DFT results

crystal; symmetry; theory; bulk modulus B0 [GPa]; experimental value
melilite-type strontium magnesium disilicate; -; r2SCAN; 95; bulk modulus = 107 GPa (high-pressure synchrotron X-ray diffraction)
NbWSi4; C2/m; r2SCAN; 205; -
monoclinic Na3YB2O6; P21/c; r2SCAN; 62; -
orthorhombic BiMg2O6P; Pnma; r2SCAN; 99; -
orthorhombic ScLiSiO4; Pnma; r2SCAN; 113; bulk modulus = 118 GPa (olivine, single crystal, 300 K, isothermal, K' fixed at 4, high-pressure X-ray diffraction)
rhombohedral LaKO2; R-3m; r2SCAN; 71; -
rhombohedral CoMn3V2Si2; R3m; r2SCAN; 271; -
triclinic Na3ThP3O11; P-1; r2SCAN; 69; -
tetragonal Ga6CuSr; P4/mmm; r2SCAN; 68; -
rhombohedral Nb3ZrO6; R-3; r2SCAN; 147; -
orthorhombic ZnPtZr; Cmcm; r2SCAN; 162; -
tetragonal Al4AuPd3La2; P-4m2; r2SCAN; 103; -
monoclinic Co3La4C5; C2/m; r2SCAN; 92; -
Tl2Mn2O7; Fd-3m; r²SCAN+U; 196; -
ZrTiCu2; Fm-3m; r2SCAN; 129; -
hexagonal Ni6ScAs4; P-6m2; r2SCAN; 160; -
orthorhombic In2CuSc; Cmcm; r2SCAN; 85; -
tetragonal AgHf; P4/nmm; r2SCAN; 127; -
tetragonal SnZn2Ir4Fe; P4/mmm; r2SCAN; 235; -
tetragonal ZnIr3Fe2; P4/mmm; r2SCAN; 244; -
Li8GeO6; P63cm; r2SCAN; 81; -
monoclinic Pt3CoGe4; Pm; r2SCAN; 153; -
rhombohedral Pd4MgSc2La; R-3m; r2SCAN; 80; -
hexagonal Ga4Co2Zr3; P-6; r2SCAN; 139; -